Boltzmann equation in the hybrid HSE06 gives triclinic AuNi2TeO6 in P1 (remark: without scattering by spins) a κL,max/κL,min at 300 K (HSE06, BTE) of 1.66, a lattice thermal conductivity along the least conductive direction at 300 K (BTE, HSE06) of 4.18 W/mK and a κl,avg (HSE06, T = 300 K) of 5.7 W/mK.
r2SCAN meta-GGA gives tetragonal Pb2ZnBeAs4 in I-4 a ΔHf of -0.11 eV atom⁻¹.
r2SCAN's bands fitted to HSE06's (with spin-orbit coupling) gives monticellite (calcium magnesium orthosilicate) an energy gap Eg of the band structure used, at the HSE06+SOC level of 6.55 eV.
optB86b-vdW predicts that beta-niobium oxynitride has an atomic volume of 10.7 A^3/atom. When NbON (P21/c) is measured, the volume is 10.65 Å³/atom (diffraction).
r2SCAN+U predicts that Nb-1212 (NbCu2GdSr2O8) in I4/mcm has a magnetization M of 0.00 μB/atom.
r2SCAN+U predicts that monoclinic manganese metasilicate (MnSiO3) in C2/c has a magnetization M of 0.00 μB/atom.
r2SCAN meta-GGA predicts that cubic AlLiSi in F-43m has a compression modulus of 67 GPa.
r2SCAN meta-GGA gives a (111)-oriented surface of tetragonal Ta2HfN in P4/nmm a surface energy σ of 2.43 J/m^2.
HSE06 hybrid DFT predicts that tetragonal ordered MgSe0.5S0.5 in P-4m2 has an atomic volume of 24.5 A^3/atom.
r2SCAN meta-GGA predicts that orthorhombic CdBa2Ge3 in Fmmm has a bulk modulus from hydrostatic compression of 41 GPa and a frequency of the highest optical mode at q = 0 neglecting LO–TO splitting of 226 cm⁻¹.
r2SCAN+rVV10 predicts that a (111)-oriented surface of monoclinic ZnCu2GeTe2S2 in C2 (remark: may be polar) has a surface energy σ of 0.57 J/m^2.
anisotropic Eliashberg theory in r2SCAN predicts that Y4PtGa3 in Imm2 has an anisotropic Eliashberg Tc (r2SCAN) of 0.3 K.
r2SCAN+rVV10 gives the (101) surface of Sc2GaS in Cmcm a WF of 3.70 eV.
r2SCAN meta-GGA predicts that a (211)-oriented surface of tetragonal Zn2GeS4 in I-42m has a surface energy σ of 0.51 J/m^2.
r2SCAN meta-GGA predicts that Ho3CrC3 in Cmcm has a G of 72 GPa and a Young's modulus E of 183 GPa.
r2SCAN meta-GGA predicts that tetragonal Pd2Ti3 in I4/mmm (spin polarization neglected) has a D_calc of 7.53 g/cm^3, an energy of cohesion of 4.92 eV atom⁻¹ and an electronic DOS g(EF) of 0.78 per eV per atom.
HSE06 hybrid DFT gives orthorhombic InPrBa2Te5 in Cmc2_1 (remark: without spin-orbit coupling) an assured p-type complexity factor at the HSE06 level of 1.4, an assured valence-band density of states effective mass at the HSE06 level of 0.92 m_e, an n-type Fermi surface complexity factor Nv*K* from HSE06 of 1.2, a minimum eigenvalue of the electron effective mass tensor at the HSE06 level of 0.14 m_e, a HSE06 conduction-band effective mass in the heavy-mass direction of 0.89 m_e and a minimum vertical separation between the two lowest conduction bands near the CBM (HSE06) of 0.33 eV.
r2SCAN meta-GGA gives the (10-10) surface of ZrNbGa in P63/mmc a surface energy σ of 2.13 J/m^2.
r2SCAN meta-GGA predicts that a (100)-oriented surface of cubic SnPdSe in P2_13 has a surface energy σ of 0.66 J/m^2.
r2SCAN meta-GGA predicts that NdNiPt2Si in P4mm (remark: 4f moments left out) has a magnetization M of 0.00 μB/atom.
r2SCAN+rVV10 gives orthorhombic Th2Se5 in Pbcn a ΔHf of -1.80 eV atom⁻¹.
HSE06 hybrid DFT predicts that orthorhombic V2HfO6 in Pbcn has a calculated direct band gap of 2.21 eV, a D_calc of 6.84 g/cm^3 and an energy relative to competing phases of 30 meV per atom.
Kwant, on bands from HSE06 with spin-orbit coupling predicts that orthorhombic InAsSe in Pnma has a peak forward tunneling current density of 1.8 log₁₀ of A/cm², a zero-bias specific tunnel resistance of -3.7 log₁₀ of Ω cm² and a tunneling current density at 0.3 V reverse bias of 4.38 log₁₀ of A/cm².
r2SCAN meta-GGA predicts that rhombohedral Au3K3Sb2 in R-3m has a calculated Eg of 1.25 eV.
PBEsol, with HSE06's band energies predicts that ilmenite-type LiNbO3 in R-3 has a hole weighted mobility μw (mobility × DOS mass^(3/2)) of 170 cm²/(V s) and a μp in the basal plane of a uniaxial (tetragonal, trigonal or hexagonal) crystal of 10 cm²/(V s).
r2SCAN+D4 predicts that rhombohedral Sb2Te3 in R-3m (no spin) has a ΔHf of -0.13 eV atom⁻¹. Measurements on Sb2Te3 (rhombohedral, R-3m) find a formation enthalpy of -56.5 kJ/mol (298 K).
r2SCAN meta-GGA gives tetragonal Cu4SrSi3 in P4/mmm a calculated Eg of 0.00 eV.
r2SCAN meta-GGA predicts that tetragonal Tc2Si in I4/mmm has a magnetization M of 0.00 μB/atom.
HSE06 hybrid DFT gives orthorhombic KHgO3C3N3 in Pnma a calculated direct band gap of 4.93 eV, a calculated Eg (with SOC) of 4.84 eV, a D_calc of 3.15 g/cm^3 and an energy relative to competing phases of 215 meV per atom.
DFT (PBEsol) predicts that the (103) surface of Pd2InAl in P4/mmm has a WF of 4.57 eV.
r2SCAN+rVV10 gives scheelite-type calcium selenate a D_calc of 4.15 g/cm^3, an energy relative to competing phases of -120 meV per atom and an energy of cohesion of 4.57 eV atom⁻¹. When it is measured, the density is 3.93 g/cm³ (tetragonal).
r2SCAN meta-GGA gives orthorhombic FeMn3Ge2 in Ibam a compression modulus of 94 GPa.